Formula; Space group; System; Functional; Remark; Result; experiment
ScSn2BiO6; Imm2; -3% biaxial strain in the (001) plane; GGA-PBE; -; "lattice constant a 5.803 Å; lattice constant b 8.022 Å; lattice constant c 6.547 Å; density 6.400 g/cm³; mean distance to the nearest neighbour 2.069 Å; shortest distance from O to its first shell of neighbours 1.955 Å"; -
CsN3; P4/mmm; -; GW (G0W0 from PBE); -; computed smallest direct gap 6.224 eV; -
2H-S2W; -; -; rev-vdW-DF2; -; "elastic constant C33 48.29 GPa; elastic constant C44 16.44 GPa; Poisson's ratio (Hill average) 0.206"; -
Ru2Co3Si10; R-3m; -; GGA-PBE; -; density of states within about 0.4 eV of the Fermi level 0.384 states/eV per atom; -
ordered Si0.375Ge0.625; P-43m; under biaxial strain of +1% in the (001) plane; vdW-DF-cx; doubtful: the gap is so narrow that the bands may be crossed or inverted; computed band gap 0.08 eV; -
CrMoO7Sr3; I4mm; -; PBE+U; -; formation energy -2.78 eV per atom; -
AgAu4Al; P-6m2; -; WC; -; computed band gap 0.00 eV; -
As2Ga3Sb; P2/m; -; r2SCAN+D3(BJ); -; density of states within about 0.4 eV of the Fermi level 0.451 states/eV per atom; -
ordered In0.75Ga0.25S; P3m1; -; PBE+D3(BJ); -; volume 25.0 Å³ per atom; -
CSSn2; P63/mmc; -; GGA-PBE; doubtful: it includes the strain energy of another functional's geometry; formation energy 0.66 eV per atom; -
LiPb; Fd-3m; -; r²SCAN; -; density of states within about 0.2 eV of the Fermi level 0.380 states/eV per atom; -
AgLu2Tl; Fm-3m; at 3 GPa; r²SCAN; doubtful: the pseudopotential, basis or grid may have caused an error; lowest optical phonon at the zone centre (negative if imaginary) 71.73 cm⁻¹; -
CuAu-I Ga0.5Al0.5As; -; -; DFT-LDA; doubtful; mean electronic relative permittivity 11.48; -
AlNi8Ta3; R3m; -; GGA-PBEsol; -; formation energy -0.31 eV per atom; -
BaO6PbTi2; P4/mmm; keeping the SrPbTi2O6 lattice; HSE03; -; computed smallest direct gap 2.454 eV; -
Fe2PtNi; Pmmm; +3% biaxial strain in the (010) plane; GGA-PBEsol; -; computed band gap 0.00 eV; -
BiSbI6; -; sheet; PET-OMAD-S (machine-learned potential); -; lowest optical phonon at the zone centre (negative if imaginary) 23.22 cm⁻¹; -
α-O4Sr2V; -; -; GGA-PBEsol; -; formation energy -2.89 eV per atom; -
CdS; P63mc; -; optB88-vdW; -; volume 26.5 Å³ per atom; CdS (F-43m): volume 24.81 Å³/atom (diffraction)
CdPbSe2; Cm; keeping the PbCdS2 lattice; GGA-PBEsol; -; hole mass (harmonic mean over directions) 0.639 m_e; -
CoNiSn8; C222; -; GGA-PBEsol; -; volume 21.8 Å³ per atom; -
InGaAlSb3; P3m1; -; optB88-vdW; -; lowest optical phonon at the zone centre (negative if imaginary) 37.29 cm⁻¹; -
rocksalt BrRb; Fm-3m; -; WC; -; hole mass (harmonic mean over directions) 1.398 m_e; -
LiCaSb; P4/nmm; +1% biaxial strain in the (001) plane; GW (G0W0 from PBE); -; computed band gap 1.73 eV; -
GaIn2P2Sb; P3m1; -; DFT-LDA; -; formation energy -0.12 eV per atom; -
CrLiO2; C2/m; -; RPBE; -; "hole mass (harmonic mean over directions) 2.330 m_e; largest spin moment on one atom 2.526 μB"; CrLiO2 (R-3m): ordered moment 2.68 μB (for Cr, give or take 0.13)
Au3Cu; Pm-3m; [001] axis strained uniaxially by -1%; PET-OMAD-S (machine-learned potential); -; "energy relative to the unstrained cell 0.310 meV/atom; uniaxial stress, positive in tension -0.640 GPa"; -
ordered In2S2.5Se0.5; C2; at 2 GPa; GGA-PBE; -; computed band gap 0.21 eV; -
hexagonal CdH2O2; -; ε = -1.5% along [0001], all other strain components zero; MACE-MPA-0+D3(BJ) (machine-learned potential); -; "energy relative to the unstrained cell 0.441 meV/atom; uniaxial stress, positive in tension -0.946 GPa"; -
Hf2In2O7; C2/m; at 5 GPa; PBE0@PBE; -; computed smallest direct gap 4.904 eV; -
ordered SnCd0.5Zn0.5O2; P4/mmm; -; MACE-MPA-0 (machine-learned potential); -; "elastic constant C44 17.22 GPa; Poisson's ratio (Hill average) 0.413; longitudinal speed of sound in a polycrystal 4.346 km/s; transverse speed of sound in a polycrystal 1.670 km/s; elastic Debye temperature 230.1 K"; -
In3GaP4; Cm; on the lattice of In3GaAs4; GGA-PBEsol; -; "mean distance to the nearest neighbour 2.540 Å; mean distance from the P site to its 4 nearest neighbours 2.592 Å"; -